DFT results

[r²SCAN+rVV10] chalcopyrite ZnSnP2: lattice thermal conductivity along a at 300 K by the Boltzmann equation in r2SCAN = 39.94 W/(m K), lattice thermal conductivity along b at 300 K by the Boltzmann equation in r2SCAN = 39.94 W/(m K), lattice thermal conductivity along c at 300 K by the Boltzmann equation in r2SCAN = 41.02 W/(m K), free path beyond which half of the heat is carried at 300 K by the Boltzmann equation in r2SCAN = 436.0 nm, mean lattice thermal conductivity with one isotope of each element at 300 K by the Boltzmann equation in r2SCAN = 46.40 W/(m K), share of the heat-carrying phonons' scattering that is by four-phonon collisions at 300 K by the Boltzmann equation in r2SCAN = 15.7 %; vs measured: thermal conductivity 4.2 W/(m K) (polycrystal, 300 K, flash thermal diffusivity)